DFT results

According to r2SCAN+D4, O (No. 139) has a mean atomic volume of 10.3 Å³ per atom. According to BEEF-vdW, Y2Ru3Li (R-3m) has a mean atomic volume of 17.9 Å³ per atom. At the SevenNet-l3i5 (machine-learned potential) level, TaS2 (No. 14) shows a mean atomic volume of 19.8 Å³ per atom. As measured, TaS2 (Fmm2) has a volume of 35.06 Å³/atom (diffraction). According to r2SCAN+D4, C6H13ClN2 (No. 36) (external pressure of 1 GPa) has a mean atomic volume of 7.5 Å³ per atom. When C6H13ClN2 (Cmc21) at ambient pressure is measured, the volume is 8.37 Å³/atom (120 K, diffraction). At the PET-OMat-S (machine-learned potential) level, Hf3Pd (No. 223) shows a mean atomic volume of 20.1 Å³ per atom. At the PBEsol level, EuAgTeF (P4/nmm) shows a mean atomic volume of 21.0 Å³ per atom. At the PBEsol level, ZrSnO4 (I41md) shows a mean atomic volume of 12.5 Å³ per atom. At the BEEF-vdW level, Sr2PbO4 (I4/mmm) shows a mean atomic volume of 17.1 Å³ per atom. In experiments on Sr2PbO4 (Pbam), the volume is 15.47 Å³/atom (diffraction). According to r2SCAN, Ga4Si2TeSe (No. 82) (external pressure of 4 GPa) has a mean atomic volume of 23.1 Å³ per atom. At the optPBE-vdW level, TiBi2AlO6 (R3) shows a mean atomic volume of 12.1 Å³ per atom. At the HSE06 level, Li2HgSiS2Se2 (No. 42) shows a mean atomic volume of 22.3 Å³ per atom. According to r2SCAN, YSn2 (Cmcm) (-1.2% biaxial strain in the (001) plane) has a mean atomic volume of 26.0 Å³ per atom. According to HSE06, Al7P4Sb3 (No. 146) ((11-20)-plane biaxial strain: -2%) has a mean atomic volume of 23.2 Å³ per atom. At the SevenNet-l3i5 (machine-learned potential) level, FeCo3 (Pmmn) (at 5 GPa) shows a mean atomic volume of 10.2 Å³ per atom. At the rev-vdW-DF2 level, CuAgN2C2O2 (P-1) shows a mean atomic volume of 14.6 Å³ per atom. At the MEAM (force field) level, Fe3Pd5 (No. 123) (-0.8% [100] uniaxial strain) shows a mean atomic volume of 13.9 Å³ per atom. According to r2SCAN, chalcostibite CuSbS2 (-1.2% [010] uniaxial strain) has a mean atomic volume of 20.8 Å³ per atom. As measured, unstrained CuSbS2 (Pnma) has a volume of 20.70 Å³/atom (diffraction). According to r2SCAN+D3(BJ), Zr3AlN (Cmcm) has a mean atomic volume of 17.3 Å³ per atom. At the HSE06+D3 level, Ge2S3H2 (No. 148) ((0001)-plane biaxial strain: -0.75%) shows a mean atomic volume of 21.6 Å³ per atom. At the r2SCAN level, NaLiZnO2 (No. 156) (-3.6% [0001] uniaxial strain) shows a mean atomic volume of 10.5 Å³ per atom. At the PET-OMat-S (machine-learned potential) level, CsTiSe2 (No. 15) shows a mean atomic volume of 37.5 Å³ per atom. At the PET-MAD-S 1.6 (machine-learned potential) level, RhGeS (P21/c) shows a mean atomic volume of 16.6 Å³ per atom. According to r2SCAN, MoAlGe (I4mm) has a mean atomic volume of 15.0 Å³ per atom. At the PBEsol level, Pt5Al6 (No. 71) shows a mean atomic volume of 15.0 Å³ per atom.